Simulation summary

| formula | space group | method | volume [Å³/atom] | measured |
|---|---|---|---|---|
| Rb2PbCeS4 | P2/m | r2SCAN+rVV10 | 29 | - |
| LiAlSnO<sub>4</sub> | Imma | DFT (r2SCAN) | 11 | - |
| TlAc<sub>2</sub>AgS<sub>4</sub> | Cmcm | r2SCAN+rVV10 | 29 | - |
| GdCoSi<sub>2</sub> | Cmcm | DFT (r2SCAN) | 16 | - |
| monoclinic Na₂LiUS₄ (sodium lithium uranium sulfide) | P2/m | DFT (r2SCAN) | 21 | - |
| BaAu2GeTe2S2 | C2 | r2SCAN+rVV10 | 29 | - |
| Sr2PdPt3Ga4 | P-4m2 | DFT (r2SCAN) | 20 | - |
| VRhIr<sub>6</sub> | P4/mmm | DFT (r2SCAN) | 14 | - |
| Zn12In | I4/mmm | DFT (r2SCAN) | 16 | - |
| BaNiGe3 | Cmcm | DFT (r2SCAN) | 20 | - |
| Li<sub>2</sub>CrVSe<sub>4</sub> | P2/m | DFT (r2SCAN) | 19 | - |
| V<sub>5</sub>Ru<sub>6</sub>Ge | P2/m | DFT (r2SCAN) | 13 | - |
| C8H6Cu2I2N2 | P21/c | r2SCAN+rVV10 | 13 | - |
| YMnGa<sub>4</sub> | Pmma | DFT (r2SCAN) | 18 | - |
| CeNi4Cd | F-43m | DFT (r2SCAN) | 14 | volume 14.72 Å³/atom (diffraction) |
| InTa<sub>2</sub>Se<sub>2</sub>S<sub>2</sub> | Imm2 | DFT (r2SCAN) | 23 | - |
| Nb<sub>2</sub>V<sub>3</sub>Mn | R-3m | DFT (r2SCAN) | 15 | - |
| MnFe3Ga | P21/m | DFT (r2SCAN) | 13 | - |
| Ti2PtC | R-3m | DFT (r2SCAN) | 13 | - |
| MoGe | P2<sub>1</sub>3 | DFT (r2SCAN) | 15 | - |
| Eu2Fe2Ge2C | C2/m | DFT (r2SCAN) | 18 | - |
| Y<sub>5</sub>AgZn<sub>4</sub> | P4/mmm | DFT (r2SCAN) | 23 | - |
| monoclinic MnH₂I₂ | C2/m | r2SCAN+U+rVV10 | 27 | - |
| Mg<sub>3</sub>Ir<sub>2</sub>H<sub>12</sub> | Cm | DFT (r2SCAN) | 9 | - |
| Tl<sub>2</sub>PuTeSe<sub>4</sub> | P2/m | r2SCAN+rVV10 | 31 | - |
| ScNbO4 | I41/a | DFT (r2SCAN) | 11 | - |
| CeIrIn<sub>2</sub> | Cmcm | DFT (r2SCAN) | 23 | - |
| Cs<sub>3</sub>Sc<sub>2</sub>NpTe<sub>6</sub> | C2/m | r2SCAN+rVV10 | 37 | - |
| V<sub>8</sub>Ga | I4/mmm | DFT (r2SCAN) | 14 | - |
| Y<sub>2</sub>Pt<sub>3</sub>Al<sub>4</sub>Ge | P-4m2 | DFT (r2SCAN) | 18 | - |
| RaSn<sub>5</sub>Br<sub>12</sub> | C2/m | r2SCAN+rVV10 | 35 | - |
| PdPtBr5 | C2/m | r2SCAN+rVV10 | 31 | - |